Task: estimate the rVV10 result for C5H5ClIN in P2_1/m, #11.
Answer: average volume per atom 14 Å³ per atom
Experiment gives it a volume of 14.63 Å³/atom (295 K, diffraction).

Task: estimate the MACE-MPA-0 (machine-learned potential) result for HgRuBa2O6 in Fm-3m, #225.
Answer: average volume per atom 15 Å³ per atom

Task: estimate the HSE06 result for ordered In0.5Al0.5S in Cm, #8.
Answer: average volume per atom 26 Å³ per atom

Q: What does EAM (force field) give for AgTi2 in I4/mmm, #139 (+1.5% uniaxial deformation along [100])?
A: The average volume per atom is 18 Å³ per atom.

Q: What does HSE06 give for Ga2Cu2STe3 in P1, #1 (P1 chemical order, 50% hetero-pairs)?
A: The average volume per atom is 25 Å³ per atom.

Task: estimate the rev-vdW-DF2 result for B2PN in Amm2, #38.
Answer: average volume per atom 12 Å³ per atom

Task: estimate the PET-OMat-S (machine-learned potential) result for TiHfCd2O6 in R3, #146 (+3% uniaxial deformation along [0001]).
Answer: average volume per atom 13 Å³ per atom

Q: What does LDA give for TiZr2HfO8 in C222, #21 ((010) biaxial strain, ε = -3%)?
A: The average volume per atom is 13 Å³ per atom.